DFT results

* monoclinic Hf3TiS2Se6 in C2/m, #12: r2SCAN+D3(BJ) calculated band-gap energy 0.34 eV
* rhombohedral NiCu2Mn2O6 in R3, #146: DFT-r2SCAN max. atomic spin moment m_s 2.990 μ_B
* rhombohedral LaGaB2O6 in R-3, #148, on the lattice of YGaB2O6: DFT-r2SCAN calculated smallest valence-to-conduction band gap at the same k-point 5.851 eV
* hexagonal TiS in P-6m2, #187, at 8 GPa: LAK V/N 14.5 Å3/atom [experimental value: TiS (R-3m) at ambient pressure: volume 14.86 Å³/atom (diffraction)]
* B3 BeS, -1% biaxial strain in the (001) plane: RS-DDH calculated band-gap energy 4.25 eV [experimental value: unstrained BeS (F-43m): band gap 5.5 eV]
* monoclinic Ag2BiTlSe4 in C2/m, #12: DFT-r2SCAN enthalpy of formation -0.27 eV atom⁻¹
* orthorhombic Cr5Fe3 in Cmmm, #65: DFT-PBEsol enthalpy of formation 0.07 eV atom⁻¹
* tetragonal Lu2SnO in P4/nmm, #129, +4.5% uniaxial strain along [110]: WC calculated band-gap energy 0.00 eV
* CaPS3 in R-3: r2SCAN+rVV10 (remark: doubtful: it includes the strain energy of another functional's geometry) enthalpy of formation -1.25 eV atom⁻¹
* tetragonal Ag3TlGa2S6 in I-4, #82: DFT-PBEsol electron band mass 0.07 m₀
* orthorhombic Co5Cu2 in Immm, #71: DFT-HSE06 (remark: doubtful: it includes the strain energy of another functional's geometry) enthalpy of formation 0.02 eV atom⁻¹
* rhombohedral YIn3AlN5 in R3m, #160: DFT-PBEsol calculated smallest valence-to-conduction band gap at the same k-point 0.394 eV
* RuCo4Cu4 in I4/mmm: r2SCAN+rVV10 (remark: doubtful: it includes the strain energy of another functional's geometry) enthalpy of formation 0.18 eV atom⁻¹
* monoclinic Cd5ZnS2Te4 in Cm, #8, +1.5% biaxial strain in the (001) plane: DFT-r2SCAN electron band mass 0.11 m₀
* tetragonal BaPbTe2 in P4/mmm, #123: DFT-PBEsol enthalpy of formation -1.03 eV atom⁻¹
* orthorhombic VTe in Cmcm, #63, +1.2% uniaxial strain along [100]: DFT-HSE06 max. atomic spin moment m_s 2.419 μ_B